{"compound": "TaNbN₂", "space_group": "P6̄m2", "system": "(112̄0) facet, 4.4 Å thick film", "method": "GGA-PBE", "WF [eV]": 4.14}
{"compound": "MgZn3O4", "space_group": "Pm", "system": "neutral Zn vacancy (site 3 of 3), 32-atom cell, from the pure elements", "method": "PBEsol+D3(BJ)", "remark": "doubtful: it includes the strain energy of another functional's geometry", "defect formation energy [eV]": 6.51}
{"compound": "WMo₃STe₇", "space_group": "Pm", "system": "neutral point defect V_Te (site 4 of 7), supercell size: 48 atoms", "method": "PBE+D3(BJ)", "average nearest-neighbor outward relaxation at the defect site [Å]": -0.083, "greatest distance moved by any host atom [Å]": 0.193}
{"compound": "Ga₂Al₃Sb₅", "space_group": "Cm", "method": "GGA-PBE", "V/N [Å³ per atom]": 30.2}
{"compound": "CuFeCl₄", "space_group": "C2/m", "system": "2D sheet, 1L", "method": "DFT-LDA", "density of states N(E) averaged over approximately E_F ± 0.2 eV [states/eV per atom]": 0.572, "DOS spin polarization near E_F [%]": -84.74, "maximum atom-resolved spin moment [μ_B]": 3.571}
{"compound": "InPS₄", "space_group": "C2", "system": "point defect As_S (site 1 of 2), +0.75% equibiaxial strain parallel to (100), As doping level 25%", "expt.": "undoped InPS4 (I-4): band gap = 3.44 eV", "method": "r2SCAN meta-GGA", "computed largest energy gap near the Fermi level [eV]": 0.585, "computed gap between the highest occupied and lowest unoccupied levels [eV]": 0.368}
{"compound": "Cs2NaInF6", "space_group": "Fm-3m", "system": "Li substituting for Na, 1 in 4", "method": "WC", "remark": "doubtful: it includes the strain energy of another functional's geometry", "substitutional energy [eV]": 0.15}
{"compound": "BaCu", "space_group": "P6₃/mmc", "system": "point defect Pd_Cu (site 2 of 2), x_Pd = 25%", "method": "GGA-PBE", "remark": "doubtful", "lattice constant c [Å]": 16.57}